We ran DFT-PBE on a sheet of BiInBr6 (+4.8% biaxial strain in its plane) and found that its ionization energy is 7.26 eV. When rutile germanium dioxide ((110)-plane biaxial strain: +1.5%) is calculated with DFT-PBE, the strain normal to the (110) plane is -0.437 %. We ran PET-OMat-S (machine-learned potential) on Au2Cu2In3Sn (Pmm2) and found that its volume is 20.3 Å³/atom. We ran DFT (r2SCAN) on MgVPBr (Pmm2) and found that its density of states within about 0.2 eV of the Fermi level is 0.390 states/eV per atom, its mean Fermi velocity is 3.370 10⁵ m/s, its spin polarisation near the Fermi level is 96.11 % and its largest spin moment on one atom is 2.531 μB. When CsRbAgSbCl6 (#216) is calculated with hybrid DFT (HSE06), the theoretical smallest direct gap is 3.273 eV. We ran PBE+D3(BJ) on 1T-HfSe2 (P-3m1) (-1.5% biaxial strain in the (0001) plane) (remark: doubtful: the gap is so narrow that the bands may be crossed or inverted) and found that its theoretical smallest direct gap is 1.158 eV. Experimentally, unstrained HfSe2 (1T, P-3m1) has a smallest direct gap of 2.02 eV (reflectivity). When barium aluminum tantalate (#123) is calculated with DFT-PBEsol, the volume is 12.7 Å³/atom. When Ni2AsBr (#115) ([100] axis strained uniaxially by +1.2%) is calculated with DFT (r2SCAN), the volume is 18.6 Å³/atom. We ran GW (G0W0 from LDA) on lithium niobate (#160) and found that its theoretical band gap is 4.56 eV. In the lab, LiNbO3 (trigonal, R3c) shows a band gap of 4.0 eV. When SnGeSi12 (R3m) (-0.75% biaxial strain in the (0001) plane) is calculated with PET-MAD-S 1.6 (machine-learned potential), the energy relative to the unstrained cell is 1.318 meV/atom and the mean in-plane stress, positive in tension is -1.372 GPa. When WTaSi2 (#26) is calculated with DFT (r2SCAN), the density is 11.89 g/cm³, the mean distance to the nearest neighbour is 2.508 Å, the lattice constant a is 4.094 Å, the lattice constant b is 4.799 Å, the lattice constant c is 5.985 Å and the mean distance from the Ta site to its 7 nearest neighbours is 2.606 Å. We ran DFT-PBEsol on Ta2NbSi6 (#21) ((001)-plane biaxial strain: -3%) and found that its density of states within about 0.2 eV of the Fermi level is 0.418 states/eV per atom, its energy relative to the unstrained cell is 38.79 meV/atom and its mean in-plane stress, positive in tension is -14.63 GPa. When InAlAsSb (#156) is calculated with DFT-PBE, the formation energy is -0.22 eV/atom. We ran hybrid DFT (HSE06) on 2H ε-gallium selenide and found that its theoretical smallest direct gap is 1.680 eV. Measurements on it find a smallest direct gap of 2.03 eV (ε, single crystal, optical absorption). We ran HSE06@PBE on Y2Si3O9 (P63/mcm) and found that its theoretical band gap is 6.56 eV. When LiNbO3-type magnesium titanate (#161) is calculated with r2SCAN+rVV10, the lowest optical phonon at the zone centre (negative if imaginary) is 252.6 cm⁻¹. We ran revPBE on VNi4Si10 (R-3m) and found that its volume is 14.1 Å³/atom. When Ga3ScO6 (#8) (in the unit cell of Ga3AlO6) is calculated with DFT-PBEsol, the mean distance to the nearest neighbour is 1.879 Å and the mean distance from the Sc site to its 4 nearest neighbours is 1.913 Å. We ran PET-OMat-S (machine-learned potential) on Mo2AgTe4 (Fd-3m) and found that its longitudinal speed of sound in a polycrystal is 3.145 km/s, its transverse speed of sound in a polycrystal is 1.624 km/s and its elastic Debye temperature is 176.9 K. When Y2ScInN4 (#8) (uniaxial [100] strain of -2.25%, laterally clamped) is calculated with PET-OMAD-S (machine-learned potential), the energy relative to the unstrained cell is 6.770 meV/atom and the uniaxial stress, positive in tension is -7.440 GPa. When CuCo2Ni (#187) is calculated with DFT-PBEsol, the Drude plasma energy (along c) is 5.541 eV, the resistivity times mean free path, ρλ (mean over directions) is 7.015 10⁻¹⁶ Ω m², the resistivity times mean free path, ρλ (in the basal plane) is 6.249 10⁻¹⁶ Ω m² and the resistivity times mean free path, ρλ (along c) is 9.295 10⁻¹⁶ Ω m². When Sn4S7Se (#6) ([100] axis strained uniaxially by +3%) is calculated with HSE06@PBE, the theoretical smallest direct gap is 1.664 eV. We ran PET-OMat-S (machine-learned potential) on half-Heusler YNiBi (#216) and found that its volume is 22.8 Å³/atom. We ran DFT-PBE on a freestanding sheet of zirconium disulfide (+4% uniaxial strain along the shortest lattice vector) and found that its ionization energy is 6.43 eV. We ran PBE0@PBE on KBiO2 (#166) (in the unit cell of RbBiO2) and found that its theoretical band gap is 2.56 eV. We ran HSEsol on HfSnPtSe6 (P3m1) (+2% uniaxial strain along [1-100]) (remark: doubtful: the step to a band edge, which was taken from another method's bands, may not hold here) and found that its theoretical smallest direct gap is 1.225 eV. We ran DFT (LDA) on CuCo2Ge2 (Pmma) and found that its density of states within about 0.2 eV of the Fermi level is 0.715 states/eV per atom, its spin polarisation near the Fermi level is -2.23 % and its largest spin moment on one atom is 0.045 μB. We ran DFT (LDA) on TiMoS2Se2 (#156) ((0001)-plane biaxial strain: +1.5%) (remark: doubtful) and found that its density of states within about 0.2 eV of the Fermi level is 0.239 states/eV per atom. We ran DFT (r2SCAN) on CuAgCr2Ti2S8 (#44) ([100] axis strained uniaxially by +1%) and found that its largest spin moment on one atom is 2.999 μB, its energy relative to the unstrained cell is 0.553 meV/atom and its uniaxial stress, positive in tension is 1.030 GPa. When H4CoO2BrCl (#8) is calculated with DFT-PBE, the density is 2.705 g/cm³, the mean distance to the nearest neighbour is 1.389 Å, the lattice constant a is 8.785 Å, the lattice constant b is 8.467 Å, the lattice constant c is 3.703 Å and the β of the conventional cell is 110.4 °. When ZrNbRe2 (#12) is calculated with DFT (r2SCAN), the volume is 16.8 Å³/atom. When WSe3 (P4/nmm) is calculated with rev-vdW-DF2, the volume is 34.4 Å³/atom.